PET-OMAD-S (machine-learned potential) predicts that m-LaNbO4 (under 4 GPa) (remark: without LO-TO splitting) has a highest zone-center phonon frequency of 769 cm-1. Measurements on LaNbO4 (monoclinic fergusonite, C2/c) at ambient pressure find a highest zone-centre phonon of 803.4 cm⁻¹ (powder, 300 K, Raman spectroscopy).
PET-OMat-S (machine-learned potential) predicts that YTe (space group P-6m2) (remark: without LO-TO splitting) has a highest zone-center phonon frequency of 170 cm-1.
GGA-PBEsol predicts that CaCu2Si2 (space group I4/mmm, No. 139) (remark: without LO-TO splitting) has a highest zone-center phonon frequency of 406 cm-1.
GGA-PBE gives LiGa (space group Fd-3m, No. 227) (biaxial ε∥ = -3%, (001) plane) (remark: without LO-TO splitting) a highest zone-center phonon frequency of 360 cm-1.
GGA-PBEsol predicts that zinc-blende AlP (remark: without LO-TO splitting) has a highest zone-center phonon frequency of 435 cm-1. In experiments on AlP (F-43m), the zone-centre TO phonon is 54.5 meV, or 440 cm⁻¹ (zincblende).
PET-MAD-S 1.6 (machine-learned potential) predicts that NbVRuC (space group P-6m2, No. 187) (remark: without LO-TO splitting) has a highest zone-center phonon frequency of 635 cm-1.
GGA-PBEsol gives Ga2AlP3 (space group I-4m2, No. 119) (remark: without LO-TO splitting) a highest zone-center phonon frequency of 445 cm-1.
GGA-PBEsol predicts that vacancy-ordered double perovskite Cs2SnCl6 (under 4.5 GPa) (remark: without LO-TO splitting) has a highest zone-center phonon frequency of 318 cm-1. In experiments on Cs2SnCl6 (vacancy-ordered double perovskite, Fm-3m) at ambient pressure, the highest zone-centre phonon is 308 cm⁻¹ (powder, Raman spectroscopy).
GGA-PBEsol gives MoCu (space group P4/nmm, No. 129) (remark: without LO-TO splitting) a highest zone-center phonon frequency of 282 cm-1.
GGA-PBE gives VNb (space group Pm-3m, No. 221) (remark: without LO-TO splitting) a highest zone-center phonon frequency of 238 cm-1.
GGA-PBEsol gives collapsed tetragonal CaFe2As2 (remark: without LO-TO splitting) a highest zone-center phonon frequency of 334 cm-1.
PET-OMat-S (machine-learned potential) gives LiBPbO4 (space group I-4, No. 82) (remark: without LO-TO splitting) a highest zone-center phonon frequency of 875 cm-1.
GGA-PBEsol gives ordered ZnS0.5Se0.5 (space group P3m1, No. 156) (+1.6% equibiaxial strain in (0001), other strain components zero) (remark: without LO-TO splitting) a highest zone-center phonon frequency of 293 cm-1.
DFT-LDA predicts that rock-salt ScS (space group Fm-3m, No. 225) (under 8 GPa) (remark: without LO-TO splitting) has a highest zone-center phonon frequency of 381 cm-1.
GGA-PBEsol predicts that TaVN (space group P4/nmm) (remark: without LO-TO splitting) has a highest zone-center phonon frequency of 567 cm-1.
GGA-PBE predicts that SrS (space group Fm-3m, No. 225) (in the unit cell of CaS) (remark: without LO-TO splitting) has a highest zone-center phonon frequency of 245 cm-1. In the lab, unstrained SrS (NaCl type, Fm-3m) shows a zone-centre TO phonon of 194 cm⁻¹.